First-principles data

We ran r2SCAN meta-GGA on NaO₅PTi (space group Cc, monoclinic) and found that its cell volume per atom is 11.3 A^3/atom. We ran r2SCAN+rVV10 on BrFV (space group R-3m, rhombohedral) and found that its cell volume per atom is 17.8 A^3/atom. When Ag₃HfKS₄ (space group P-43m, cubic) is calculated with r2SCAN meta-GGA, the cell volume per atom is 27.3 A^3/atom. In the lab, Si (Fd-3m) shows a volume of 20.02 Å³/atom (300 K, diffraction). When silicon (space group I-42d, tetragonal) (without spin polarization) is calculated with DFT (PBE), the cell volume per atom is 18.1 A^3/atom.